Band gap: theory against experiment

AgBiOS (P4/nmm)
- calculated, OFR2: 0.59 eV
- calculated, HSE06+D3: 1.38 eV
- calculated, hybrid DFT (HSE06): 1.37 eV
- calculated, r2SCAN+D4: 0.85 eV
- calculated, DFT (r2SCAN): 0.90 eV
- calculated, r2SCAN+D3(BJ): 0.91 eV
- calculated, HSE06 with spin-orbit coupling: 1.15 eV
- calculated, DFT-PBE: 0.56 eV
- expt.: 1.5 eV (tetragonal ZrSiCuAs type, powder, diffuse reflectance UV-Vis)

YbB6 (Pm-3m)
- calculated, PBE0: 0.51 eV
- calculated, DFT (LDA): 0.00 eV
- calculated, DFT (r2SCAN): 0.00 eV
- calculated, r2SCANh: 0.00 eV
- calculated, AM05: 0.00 eV
- calculated, BLYP: 0.00 eV
- calculated, hybrid DFT (HSE06): 0.00 eV
- calculated, DFT-PBE: 0.00 eV
- expt.: 0.32 eV (cubic hexaboride (CsCl-type arrangement), single crystal, 30 K, ARPES with K-dosing and non-parabolic dispersion fits)
- expt.: 0.3 eV (approximate, B 2p to Yb 5d)

CeMo2Si2C (P4/mmm)
- calculated, PW91: 0.00 eV
- calculated, DFT-PBEsol: 0.00 eV
- calculated, DFT (r2SCAN): 0.00 eV
- calculated, DFT-PBE: 0.00 eV
- expt.: 0 eV (a metal, no gap)

orthorhombic MgSiN2 (Pna21)
- calculated, mBJ: 5.49 eV
- calculated, DFT-PBEsol: 4.06 eV
- calculated, GW (G₀W₀@r2SCAN): 6.28 eV
- calculated, RPBE: 4.20 eV
- calculated, DFT (r2SCAN): 4.76 eV
- calculated, PBE0: 6.27 eV
- calculated, hybrid DFT (HSE06): 5.55 eV
- calculated, DFT (LDA): 4.18 eV
- expt.: 5.6 eV (wurtzite-type superstructure, orthorhombic, powder, X-ray absorption and emission spectroscopy)

Te (P3121)
- calculated, DFT (LDA): 0.40 eV
- calculated, DFT (r2SCAN): 0.48 eV
- calculated, DFT-PBEsol: 0.00 eV
- calculated, DFT-PBE: 0.30 eV
- calculated, GW (G₀W₀@LDA): 0.60 eV
- calculated, r2SCAN+D4: 0.34 eV
- calculated, mBJ: 0.72 eV
- calculated, SCAN: 0.15 eV
- expt.: 0.34 eV (300 K)
- expt.: 0.33 eV (hexagonal)
- expt.: 0.32 eV (hexagonal, electrical conductivity)
- expt.: 0.34 eV (bulk)

(S8)3(AsI3) (R3m)
- calculated, r2SCAN+D4: 2.20 eV
- calculated, hybrid DFT (HSE06): 2.87 eV
- calculated, DFT (r2SCAN): 2.25 eV
- calculated, r2SCAN+rVV10: 2.18 eV
- expt.: 2.31 eV

Li2SrSnS4 (I-42m)
- calculated, PBE+D3: 2.50 eV
- calculated, GW (G₀W₀@PBE): 3.94 eV
- calculated, DFT-PBE: 2.46 eV
- calculated, DFT (r2SCAN): 2.98 eV
- calculated, HSE06@PBE: 3.56 eV
- calculated, GW (G₀W₀@PBEsol): 3.88 eV
- calculated, hybrid DFT (HSE06): 3.64 eV
- calculated, DFT-PBEsol: 2.40 eV
- expt.: 3.1 eV (powder, optical absorption edge)

2H-MoTe2
- calculated, mBEEF: 0.93 eV
- calculated, TM: 0.79 eV
- calculated, DFT-PBE: 0.73 eV
- calculated, hybrid DFT (HSE06): 1.19 eV
- calculated, DFT-PBEsol: 0.69 eV
- calculated, DFT (r2SCAN): 0.88 eV
- calculated, GW (G₀W₀@r2SCAN): 1.07 eV
- calculated, GW (G₀W₀@LDA): 0.99 eV
- expt.: 1.0 eV (single crystal, resistivity versus temperature)
- expt.: 0.88 eV (2H, 300 K, infrared measurement at ambient conditions)

CaIrO3 (Cmcm)
- calculated, DFT (LDA): 0.00 eV
- calculated, revTPSS: 0.00 eV
- calculated, DFT (r2SCAN): 0.00 eV
- calculated, hybrid DFT (HSE06): 0.72 eV
- calculated, PBE0: 2.10 eV
- calculated, AM05: 0.00 eV
- calculated, DFT-PBEsol: 0.00 eV
- calculated, DFT-PBE: 0.00 eV
- expt.: 0.34 eV (post-perovskite, resistivity)

KPb2Br5 (P21/c)
- calculated, r2SCAN+rVV10: 3.45 eV
- calculated, hybrid DFT (HSE06): 3.90 eV
- expt.: 3.46 eV (optical gap, monoclinic, optical absorption edge)
- expt.: 4.12 eV (monoclinic)

Co2B (I4/mcm)
- calculated, vdW-DF2: 0.00 eV
- calculated, DFT (r2SCAN): 0.00 eV
- calculated, PBEsol+DMFT: 0.00 eV
- calculated, DFT-PBE: 0.00 eV
- calculated, hybrid DFT (HSE06): 0.00 eV
- calculated, MS2: 0.00 eV
- calculated, r2SCAN+rVV10: 0.00 eV
- calculated, DFT (LDA): 0.00 eV
- expt.: 0 eV (a metal, no gap)

TlNi2S2 (I4/mmm)
- calculated, DFT-PBEsol: 0.00 eV
- calculated, DFT (r2SCAN): 0.00 eV
- calculated, DFT-PBE: 0.00 eV
- calculated, r2SCAN+rVV10: 0.00 eV
- calculated, DFT (LDA): 0.00 eV
- calculated, rev-vdW-DF2: 0.00 eV
- calculated, hybrid DFT (HSE06): 0.00 eV
- calculated, vdW-DF-cx: 0.00 eV
- expt.: 0 eV (ThCr2Si2-type tetragonal, metallic, no gap)